Simulation summary

Task: estimate the rev-vdW-DF2 result for hexagonal tantalum tungsten sulfide (TaWS4) [P-6m2, #187].
Answer: volume 18.7 Å³/atom

Task: estimate the r²SCAN result for trigonal ordered Cd0.5Hg0.5Te [P3m1, #156].
Answer: volume 35.5 Å³/atom

Q: What does PBE give for rhombohedral lithium silver hydride (LiAgH3) [R3c, #161]?
A: The volume is 9.6 Å³/atom.

Task: estimate the optB88-vdW result for 3R-tungsten(IV) sulfide (+1.6% uniaxial strain along [11-20]).
Answer: volume 18.6 Å³/atom
As measured, unstrained WS2 (R3m) has a volume of 17.74 Å³/atom (diffraction).

Q: What does PBE+D3(BJ) give for hexagonal B4N3P [P-6m2, #187]?
A: The volume is 10.7 Å³/atom.

Q: What does PBE give for rhombohedral scandium gallium oxide (Sc3GaO6) [R3, #146]?
A: The volume is 11.4 Å³/atom.

Q: What does rigid-ion Morse (force field) give for trigonal magnesium zinc oxide (MgZn5O6) [P3m1, #156] (-2% uniaxial strain along [1-100])?
A: The volume is 11.7 Å³/atom.

Task: estimate the EAM (force field) result for orthorhombic Ti-Ta-Mo compound TiTa3Mo4 [Cmm2, #35] (-0.5% biaxial strain in the (010) plane).
Answer: volume 16.5 Å³/atom

Task: estimate the Stillinger-Weber (force field) result for 8H-zinc(II) sulfide [P6_3mc, #186] (-1% biaxial strain in the (10-10) plane).
Answer: volume 19.6 Å³/atom
Experimentally, unstrained ZnS (8-layer polytype, P63mc) has a volume of 19.71 Å³/atom (diffraction).

Task: estimate the PBE result for orthorhombic ordered In0.8Ga0.2Sb [Imm2, #44] (-2.4% uniaxial strain along [001]).
Answer: volume 34.9 Å³/atom

Q: What does PBEsol give for Ba2SbNbO6 [P4/mmm]?
A: The volume is 14.8 Å³/atom.

Q: What does PBEsol give for cubic vanadium hafnium silicide (V2HfSi) [Fm-3m, #225] (+3% uniaxial strain along [001]) (remark: doubtful)?
A: The volume is 14.4 Å³/atom.

Q: What does rigid-ion Morse (force field) give for monoclinic scandium aluminum oxide (ScAl3O6) [Cm, #8] (+3.6% biaxial strain in the (100) plane)?
A: The volume is 10.1 Å³/atom.

Q: What does vdW-DF give for CuAu-ordered Ga0.5Al0.5N (-1% biaxial strain in the (001) plane)?
A: The volume is 11.4 Å³/atom.

Q: What does PET-MAD-S 1.6 (machine-learned potential) give for orthorhombic calcium titanium oxide (CaTi2O5) [Pmmn, #59] (at 15 GPa)?
A: The volume is 10.5 Å³/atom.

Q: What does PET-OMat-S+D3(BJ) (machine-learned potential) give for orthorhombic lithium orthotitanate (Li4TiO4) [Cmcm, #63]?
A: The volume is 9.7 Å³/atom.